compound; symmetry; system; functional; remark; V/N [Å³/atom]; measured
Zn2SSe; P3m1; -; PET-OMat-S+D3(BJ) (machine-learned potential); -; 21.0; -
L12 CuNi3; -; -; DFT-r2SCAN; -; 10.7; -
fluorite-type PtGa2; #225; -; DFT-PBE; -; 18.1; volume 17.21 Å³/atom (diffraction)
ordered Cd0.375Hg0.375Zn0.25Se; #35; -; DFT-r2SCAN; -; 27.4; -
In5P3As2; I-4m2; -; MACE-MPA-0 (machine-learned potential); -; 27.8; -
10H-zinc sulfide; #186; +3% (10-10) biaxial strain; Stillinger-Weber (force field); -; 20.3; unstrained ZnS (10-layer polytype, P63mc): volume 19.76 Å³/atom (diffraction)
Ge2N2O; #36; uniaxially strained by -1% along [001]; MACE-MPA-0 (machine-learned potential); -; 14.1; unstrained Ge2N2O (Cmc21): volume 13.68 Å³/atom (diffraction)
ordered CdS0.5Te0.5; #8; +3% (010) biaxial strain; PET-OMAD-S+D3(BJ) (machine-learned potential); -; 29.0; -
ordered GaTe0.25Se0.25S0.5; #42; -; PET-OMAD-S (machine-learned potential); -; 22.6; -
rock-salt zirconium nitride; #225; -; DFT-PBEsol; -; 11.9; volume 11.99 Å³/atom (diffraction)
rock-salt cadmium sulfide; -; -; BLYP; -; 21.9; CdS (F-43m): volume 24.81 Å³/atom (diffraction)
Fe3NiB2; #63; -; PET-OMat-S (machine-learned potential); -; 9.0; -
ordered Mg0.5Zn0.5O; #123; uniaxially strained by -4.5% along [100]; DFT-PBE; -; 9.7; -
Na6Se5O; #143; -; MACE-MPA-0 (machine-learned potential); doubtful; 25.6; -
CaIrO3 (calcium iridate); #63; -0.5% (001) biaxial strain; PET-OMat-S (machine-learned potential); -; 11.6; unstrained CaIrO3 (Cmcm): volume 11.34 Å³/atom (diffraction)
CdZnSeTe; P3m1; +3% biaxial strain in the (10-10) plane; DFT-PBE; -; 30.5; -
Gd2CuO4 (gadolinium cuprate); #139; uniaxially strained by -0.5% along [110]; MACE-MPA-0 (machine-learned potential); -; 13.0; unstrained Gd2CuO4 (I4/mmm): volume 12.75 Å³/atom (diffraction)
W2Mo5; #12; uniaxially strained by -0.5% along [001]; SevenNet-l3i5 (machine-learned potential); -; 16.0; -
Li4AgF5; #166; +1% (0001) biaxial strain; PET-MAD-S 1.6 (machine-learned potential); -; 9.3; -
InGa3Al2As6; P3m1; -; DFT-r2SCAN; -; 23.7; -
ScSbO4; I-4; -; SevenNet-l3i5+D3(BJ) (machine-learned potential); -; 26.1; -
Ru9Rh; #187; -2% (0001) biaxial strain; DFT-r2SCAN; -; 13.2; -
24R-silicon carbide; -; -; MACE-MPA-0 (machine-learned potential); -; 10.6; volume 10.37 Å³/atom (24-layer polytype, diffraction)
ordered In0.5Ga0.25Al0.25P; #82; -1% (100) biaxial strain; GFN1-xTB (tight binding); -; 23.6; -
FeMg3S8; #148; -4.5% (11-20) biaxial strain; DFT-PBEsol; -; 15.9; -
RuRh; #12; -0.8% (100) biaxial strain; PET-MAD-S 1.6 (machine-learned potential); -; 13.4; -
ordered Ga0.5Al0.5P0.5As0.5; #160; -; DFT (LDA); -; 21.0; -
Li2HgGeO4; #20; uniaxially strained by +3% along [010]; DFT-PBEsol; -; 12.7; -
ordered Cd0.5Hg0.5Se; #156; -4.5% (11-20) biaxial strain; DFT-PBEsol; -; 27.6; -
ordered ZnS0.25Se0.25Te0.5; #6; -; MACE-MPA-0 (machine-learned potential); -; 25.7; -
As2TaOsO8; I-4; -; DFT-PBE; -; 11.4; -
TiTaNb2N4; #156; +3% (0001) biaxial strain; DFT-r2SCAN; -; 10.8; -